Computed values

CsSbO2 (C2/c); G0W0 with spin-orbit coupling; calculated E_gap: 4.40 eV
MgHfGe3O9 (R-3, #148); DD-r2SCANH with spin-orbit coupling; calculated E_gap: 7.37 eV
BaSr2Nb6F20 (Cc, #9); DD-r2SCANH with spin-orbit coupling; calculated E_gap: 3.56 eV
boron arsenide (P42/mnm, #136); HSE06; calculated E_gap: 1.34 eV [lab value: BAs (cubic (zinc blende), F-43m): band gap = 1.82 eV (single crystal, 300 K, UV-visible absorption)]